Simulation summary

monoclinic Sb2O5 (antimony pentoxide) in C2/c / DFT-r2SCAN / ⟨V_Bader⟩(Sb) 9.0 Å³ / ⟨V_Bader⟩(O) 12.5 Å³
trigonal CsAlW2O8 (cesium aluminum tungstate) in P-3m1 / DFT-r2SCAN / electron effective mass m* 5.20 m_e
monoclinic Ni2CoSe6 in C2/m / r²SCAN+rVV10 / electric field gradient (EFG) Vzz at nickel nuclei 1.32 ×10²¹ V/m² / EFG asymmetry (Ni) 0.10 / Ni quadrupolar coupling magnitude 5.15 MHz / highest-frequency Ni NQR line 2.58 MHz / electric field gradient (EFG) Vzz at cobalt nuclei 2.80 ×10²¹ V/m² / EFG asymmetry (Co) 0.09
cubic PtAgSb in F-43m / DFT-r2SCAN / volume-normalized absorption cross section of a small nanosphere in water (400–700 nm) 29 μm²/μm³ / volume-normalized absorption cross section of a small nanosphere in water (700–1350 nm) 3.1 μm²/μm³
trigonal Rb2Zr(AsO4)2 in P-3 / DFT-r2SCAN / Zr quadrupolar coupling magnitude 1.45 MHz / highest-frequency Zr NQR line 0.436 MHz / electric field gradient (EFG) Vzz at arsenic nuclei -6.08 ×10²¹ V/m² / EFG asymmetry (As) 0.00 / As quadrupolar coupling magnitude 45.7 MHz / highest-frequency As NQR line 22.9 MHz
orthorhombic SrTe2 in Pnma / r²SCAN+rVV10 shifted to the HSE06 gap / calculated E_onset − Eg 0.12 eV / direct absorption onset at α = 10 μm⁻¹ 1.31 eV / α_direct at λ = 589 nm 60 per μm / ideal solar cell efficiency η (thickness L = 0.5 μm, direct absorption) 27.4 %
orthorhombic Ba3Pd2Sn2 in Pbcm / DFT-r2SCAN / barium 5p occupation number per atom 6.0 / occupied Ba 5p band center relative to the Fermi level -13.89 eV / palladium 4d occupation number per atom 9.5 / occupied Pd 4d band center relative to the Fermi level -2.75 eV / tin 5s occupation number per atom 1.6 / occupied Sn 5s band center relative to the Fermi level -7.01 eV
triclinic C12H28N6NiO6 in P-1 / r²SCAN+rVV10 / mh* (10° from a) 2.1 m_e / b-axis hole mass mh,b 6.7 m_e
KErP4O12 in P21 / DFT-HSE06 (remark: 4f levels left out) / calculated direct gap Eg^dir 7.46 eV
monoclinic Tl2Ce2NpS6 in C2/m / r²SCAN+rVV10 / cell volume per atom 29.6 A^3/atom
orthorhombic Fe3Pd3Pt2 in Pmmm / DFT-r2SCAN / D(EF) 0.53 per eV per atom
monoclinic GdAgP4O12 in P21/c / DFT-r2SCAN / total magnetic moment per atom 0.39 μB per atom
monoclinic KNd(SO4)2·H2O in P21/c / DFT-r2SCAN / ΔHf -2.02 eV atom⁻¹
tetragonal Tm2Au2In in P4/mbm / DFT-r2SCAN / Tm 5d partial density of states at the Fermi level per eV per Tm atom 0.71 / Au 5d partial density of states at the Fermi level per eV per Au atom 0.063 / In 5s partial density of states at the Fermi level per eV per In atom 0.035 / In 5p partial density of states at the Fermi level per eV per In atom 0.39
Mn3OF5 in P1 / r²SCAN+U shifted to the HSE06 gap / long-wavelength index of refraction 1.89 / ion-clamped dielectric constant 3.56 / real part of the complex refractive index at 589 nm 2.28 / Δn (long-wavelength limit) 0.260 / birefringence Δn at 589 nm 1.210 / direct absorption onset at α = 1 μm⁻¹ 1.77 eV
monoclinic PdSeO3 (palladium selenite) in P21/m / GW (G0W0@r²SCAN) / calculated direct gap Eg^dir 3.14 eV / quasi-particle pole strength at the valence band top 0.72 / spectral weight of the quasiparticle peak at the CBM 0.74 / calculated band-gap energy (incl. SOC) 2.81 eV / calculated direct band gap with SOC 3.09 eV; vs measured: PdSeO3 (P21/m): optical gap 2.71 eV (nanostructure, 2 layers, UV-vis absorption)
tetragonal NiNb2O6 (nickel niobate) in P42/mnm / r²SCAN+U shifted to the HSE06 gap / ordinary-ray index of refraction at a wavelength of 589 nm 2.42 / refractive index n in the crystallographic c direction at λ = 589 nm 2.51
Li3Mg2OsO6 in C2/m / DFT-r2SCAN / ⟨V_Bader⟩(Li) 3.0 Å³ / ⟨V_Bader⟩(Mg) 4.4 Å³ / ⟨V_Bader⟩(Os) 10.6 Å³ / ⟨V_Bader⟩(O) 13.7 Å³
MgZrPt2Bi2 in I-42d / DFT-r2SCAN / ⟨V_Bader⟩(Mg) 6.6 Å³ / ⟨V_Bader⟩(Zr) 15.3 Å³ / ⟨V_Bader⟩(Pt) 28.8 Å³ / ⟨V_Bader⟩(Bi) 28.7 Å³
trigonal BaCeZn2Si2 in P-3m1 / DFT-r2SCAN / ⟨V_Bader⟩(Ba) 28.9 Å³ / ⟨V_Bader⟩(Ce) 21.9 Å³ / ⟨V_Bader⟩(Zn) 19.7 Å³ / ⟨V_Bader⟩(Si) 27.2 Å³
MgInF3 in Pm-3m / r²SCAN shifted to the HSE06 gap / long-wavelength index of refraction 1.88 / ion-clamped dielectric constant 3.53 / real part of the complex refractive index at 589 nm 1.95 / reciprocal dispersive power 16 / direct absorption onset at α = 1 μm⁻¹ 4.07 eV / calculated E_onset − Eg 0.37 eV
BiIrF8 in P21/m / r²SCAN+rVV10 / ⟨V_Bader⟩(Bi) 16.2 Å³ / ⟨V_Bader⟩(Ir) 10.9 Å³ / ⟨V_Bader⟩(F) 14.4 Å³
orthorhombic Zr6ZnIn5 in Cmmm / DFT-r2SCAN / real dielectric function ε1(633 nm) 2.9 / absorptive part ε2 of the complex permittivity for 633 nm light 16
Ca3PdAg2 in Cmmm / DFT-r2SCAN / width of the hyperbolic frequency range 0.00 eV / average interband contribution to Im(ε) in the 800–2500 nm range 16